Calculated properties

KHCl2 (R-3m), on the lattice of KHBr2 | HSE06+BSE | E_b (lowest direct exciton) 1.702 eV | optical gap (lowest bright exciton) 4.611 eV | index of refraction at 589 nm (excitons included) 1.599
monoclinic C₄H₁₁NO₂ (P2₁/c, monoclinic), at 3 gigapascals | rVV10 | effective mass of electrons 1.20 m_0
monoclinic F₂MnS₆ (C2/m, monoclinic), collinear AFM, moments changing sign from one (010) plane to the next | BEEF-vdW | largest atomic spin magnetic moment 4.513 μB
cubic Rh₃V (Pm-3m, cubic), biaxial ε_∥ = +2.4%, (111) plane | M06-SX | density of states within about 0.2 eV of the Fermi energy 0.319 states/eV per atom | average Fermi velocity 8.803 10⁵ m/s
MgZrNi4 (F-43m) | SevenNet-l3i5 (machine-learned potential) | ΔE_f -0.4 eV atom⁻¹
Cd4MgSTe4 (Cm) | r2SCAN | mean atomic volume 33 Å3/atom
Fe3In2 (R-3m) | PBEsol | density 8.651 g cm⁻³ | mean nearest-neighbour (NN) spacing 2.530 Å | lattice parameter along the a axis 5.218 Å | unit-cell edge length c 19.40 Å | mean In-site bond distance (CN = 9) 2.756 Å
chalcopyrite zinc tin arsenide (I-42d, tetragonal), [110] axis strained uniaxially by +1.6% | HSE06 | mean atomic volume 26 Å3/atom [observed: unstrained ZnSnAs2 (I-42d): volume = 25.04 Å³/atom (diffraction)]
hexagonal Au₃Co₂Ti₃ (P-62m, hexagonal), at 8 gigapascals | HSE06 (remark: doubtful: the average over energy may be far from the value at the Fermi level itself, and can even change the other way) | density of states within about 0.2 eV of the Fermi energy 0.439 states/eV per atom
monoclinic HfO₈Si₂Zr (Cm, monoclinic) | r2SCAN | effective mass of electrons 2.04 m_0
trigonal C₄SiTa₂Ti (P3m1, trigonal), biaxial ε_∥ = -1%, (10-10) plane | HSE06 | mean atomic volume 13 Å3/atom
tetragonal Co₂MgSn (P4/mmm, tetragonal) | MACE-MPA-0 (machine-learned potential) (remark: without LO-TO splitting) | highest-frequency Γ mode without LO–TO splitting 289 cm^-1
triclinic C₁₀H₁₅N₃S₈ (P1, triclinic) | vdW-DF2 | calculated minimum direct energy gap 1.425 eV
orthorhombic Ag₃Sn (Imm2, orthorhombic) | r2SCAN-L | ΔE_f 0.1 eV atom⁻¹ [observed: Ag3Sn (ε, Pmmn): formation enthalpy = -16.7 kJ/mol (298 K, nominal composition Ag0.744Sn0.256, tin solution calorimetry)]
HfScZn4 (P63mc) | PET-OMAD-S (machine-learned potential) (remark: without LO-TO splitting) | highest-frequency Γ mode without LO–TO splitting 264 cm^-1
trigonal CaGa₂YZn₂ (P-3m1, trigonal) | PBEsol | density of states within about 0.2 eV of the Fermi energy 0.397 states/eV per atom